Sc$_3$Ru$_2$PdIn$_3$ (P-62m) by PET-OMAD-S (machine-learned potential) -> cell volume per atom 18 Å^3/atom
Nb2BAs (P63/mmc) by SevenNet-0 (machine-learned potential) -> cell volume per atom 15 Å^3/atom
YSc$_2$Ti$_3$Pt$_3$ (Amm2) by SevenNet-l3i5 (machine-learned potential) -> cell volume per atom 20 Å^3/atom
La2NiRuO6 (P2_1/c, monoclinic) by MACE-MPA-0 (machine-learned potential) -> cell volume per atom 13 Å^3/atom [measured: volume 12.28 Å³/atom (diffraction)]
NaGaSi (P6$_3$/mmc) by SevenNet-0 (machine-learned potential) -> cell volume per atom 23 Å^3/atom
Y2PtAs2 (P63mc) by PET-OMAD-S (machine-learned potential) -> cell volume per atom 21 Å^3/atom
Ba$_3$WO$_6$ (tribarium tungstate) (R-3) by vdW-DF3-opt1 -> cell volume per atom 18 Å^3/atom
tetragonal thallium monosulfide (I4/mcm) by LDA -> cell volume per atom 24 Å^3/atom [measured: volume 25.76 Å³/atom (diffraction)]